| formula | space group | system | expt. | theory | remark | result |
|---|---|---|---|---|---|---|
| Al1 Au1 | P63/mmc | on the lattice of AuSn | - | r2SCAN | - | mean NN distance 2.834 angstrom; mean distance between the aluminum site and the 6 closest atoms 2.877 angstrom |
| Ag2 Au1 Sb1 Sn2 | R-3m | - | - | HSEsol | - | DOS within ~0.2 eV of E_F 0.404 states/eV per atom |
| Mn6 S1 Se2 Te3 | Pm | on the lattice of Mg6SSe2Te3 | - | BEEF-vdW | - | net magnetization 2.49 μB/atom |
| Al1 Ba2 Mg3 | R-3m | - | - | OFR2 | - | formation enthalpy -0.12 eV per atom |
| Ag2 Cd1 Hf1 S2 Te2 | Fmm2 | - | - | r2SCAN | - | lowest zone-center optical phonon frequency (negative if imaginary) 29.33 cm-1 |
| double perovskite Ba2ScTaO6 | - | - | - | PBEsol | - | V/N 13.7 A^3/atom |
| Fr2CuCl5 | P4/mmm | - | - | HSE06 | - | bulk modulus 11 GPa |
| Rh1 Ru3 Sn8 | P422 | +1% biaxial strain in the (100) plane | - | rev-vdW-DF2 | - | DOS within ~0.4 eV of E_F 0.562 states/eV per atom |
| Mg5 Zn1 | R32 | - | - | LDA | - | DOS within ~0.2 eV of E_F 0.316 states/eV per atom |
| Y4Sc | I4/m | - | - | r2SCAN | - | ρ_0λ along c 10.56 10⁻¹⁶ Ω m² |
| RbK2Nb3O9 | P3m1 | - | - | r2SCAN | - | V/N 13.2 A^3/atom |
| alpha-Ta2C | P-3m1 | - | - | MACE-MPA-0 (machine-learned potential) | - | ω_max(Γ) of the simulation cell 632.5 cm-1 |
| La2 Rh1 | Fm-3m | - | - | RPA@PBEsol | doubtful: it includes the strain energy of another functional's geometry | formation enthalpy -0.33 eV per atom |
| HfV2N | P4/nmm | - | - | AM05 | doubtful: it includes the strain energy of another functional's geometry | formation enthalpy -0.90 eV per atom |
| Ag2 As1 Na1 Se4 | I-4 | - | - | PBEsol | without LO-TO splitting | highest optical phonon frequency at Γ 260 cm-1 |
| Al3 Cu1 Rh1 | I4mm | on the lattice of AgCuAl3 | - | PBEsol | - | DOS within ~0.2 eV of E_F 0.374 states/eV per atom |
| CO2 | P42/mnm | at 6 GPa | CO2 (Pa-3) at ambient pressure: volume 14.82 Å³/atom (150 K, diffraction) | r2SCAN+D3(BJ) | - | V/N 10.7 A^3/atom |
| P1 Sb1 Zn1 | P3m1 | - | - | HSE06 | - | theoretical VBM–CBM gap 0.00 eV |
| K1 S2 Y1 | R-3m | -1% biaxial strain in the (11-20) plane | - | r2SCAN+D3(BJ)-ATM | - | lowest zone-center optical phonon frequency (negative if imaginary) 114.9 cm-1; average electronic part of the relative permittivity 4.493; direction-averaged n(0) 2.120 |
| Y2BiO2 | I4/mmm | +4.5% uniaxial strain along [100] | - | HSE06 | - | V/N 20.5 A^3/atom |
| ordered AlP0.25As0.25Sb0.5 | Amm2 | - | - | HSE06 | - | harmonic average of the effective mass of holes over crystal directions 0.238 m_0 |
| ordered CsSbS0.5Te1.5 | P1 | - | - | MACE-MPA-0 (machine-learned potential) | - | V/N 46.6 A^3/atom |
| iridium monoboride (IrB) | P4/nmm | - | - | r2SCAN | - | product of resistivity and electron mean free path in the ab plane 9.169 10⁻¹⁶ Ω m²; ρ_0λ along c 25.33 10⁻¹⁶ Ω m² |
| Nb1 P2 Sb2 Ti3 | P3m1 | -1.5% uniaxial strain along [0001] | - | PBEsol | - | DOS within ~0.2 eV of E_F 0.402 states/eV per atom; E(ε) − E(0) 1.635 meV per atom; applied uniaxial stress (σ > 0 for tension) -1.994 GPa |
| Ga4 O4 Si1 | I-4 | - | - | DD-PBE0+SOC | - | theoretical minimum direct band gap 2.757 eV |
| ordered Ga0.25Al0.75As0.25P0.75 | P3m1 | - | - | r2SCAN | without LO-TO splitting | highest optical phonon frequency at Γ 450 cm-1 |
| Au3 Bi2 H3 La3 Sb1 | R3 | - | - | HSE06 | - | theoretical VBM–CBM gap 0.51 eV |
| Ag2 Se2 Sr1 | P-3m1 | - | - | vdW-DF2 | - | Debye temperature derived from elastic moduli 169.4 K |
| Ga1 Hf1 Mn1 | I4mm | - | - | PET-OMat-S (machine-learned potential) | - | bulk modulus 164 GPa |
| wolframite-type scandium niobate | P2/c | -1% uniaxial strain along [001] | - | PBEsol | without LO-TO splitting | highest optical phonon frequency at Γ 808 cm-1 |
| monoclinic silicon arsenide | - | at 6 GPa | SiAs (C2/m) at ambient pressure: band gap 1.45 eV (powder, diffuse reflectance) | r2SCAN+D3(BJ)+SOC | - | theoretical minimum direct band gap 0.617 eV |
| Mg1 Sn1 Zr4 | I422 | on the lattice of Zr4AlSn | - | rev-vdW-DF2 | - | DOS within ~0.2 eV of E_F 1.018 states/eV per atom |